Within PET-OMAD-S (machine-learned potential), tetragonal SrAg₂Si₂ (I4/mmm, #139) ((001) in-plane biaxial strain of +2%, no out-of-plane cell relaxation) is found to have an energy relative to the unstrained cell of 7.556 meV/atom and a mean in-plane stress, positive in tension of 3.002 GPa.
Within SCAN, anhydrite (CaSO4) (Cmcm) (-4.5% biaxial strain in the (010) plane, other dimensions held) is found to have a theoretical smallest direct gap of 7.752 eV.
Within PBEsol, trigonal Nb₃VSe₄Te₄ (P3m1, #156) ((10-10) plane strained biaxially by +3%) (remark: doubtful) is found to have a density of states within about 0.4 eV of the Fermi level of 0.732 states/eV per atom and a spin polarisation near the Fermi level of -3.46 %.
Cu2HgGeS4 (I-42m) (on the lattice of Cu2FeGeS4) was studied in PBEsol, where its mean distance to the nearest neighbour equals 2.232 Å and its mean distance from the Hg site to its 4 nearest neighbours equals 2.464 Å.
triclinic NaMnO₂ (P-1, #2) was studied in PBEsol, where its volume equals 10.7 Å³/atom. Measurements on NaMnO2 (C2/m) find a volume of 10.70 Å³/atom (diffraction).
CdHgSeTe (Pmm2) (+3.6% shear strain between [001] and [010]) was studied in revTPSS (remark: doubtful: the gap is so narrow that the bands may be crossed or inverted), where its theoretical band gap equals 0.04 eV.
Within PBE+U, trigonal CoVOF₅ (P3₁, #144) is found to have a net moment of 0.38 μB/atom.
Within LDA, rock-salt CdTe is found to have a density of states within about 0.2 eV of the Fermi level of 0.455 states/eV per atom and a mean Fermi velocity of 5.900 10⁵ m/s.
trigonal ordered In₀.₂₅Ga₀.₇₅Te (P3m1, #156) (under uniaxial strain of +1.5% in the [1-100] direction, other dimensions fixed) was studied in SevenNet-l3i5+D3(BJ) (machine-learned potential), where its energy relative to the unstrained cell equals 1.285 meV/atom and its uniaxial stress, positive in tension equals 0.873 GPa.
trigonal Na₂InScO₄ (P-3m1, #164) was studied in MACE-MPA-0 (machine-learned potential), where its lowest optical phonon at the zone centre (negative if imaginary) equals -96.84 cm⁻¹.
monoclinic Ba₃Cd₂Sb₄ (C2/m, #12) (uniaxial strain ∥ [010]: +2%) was studied in PBE, where its energy relative to the unstrained cell equals 1.565 meV/atom and its uniaxial stress, positive in tension equals 0.730 GPa.
Within PET-OMAD-S (machine-learned potential), tetragonal SnBiSbTe₄ (I-4m2, #119) is found to have an energy of formation of -0.10 eV/atom.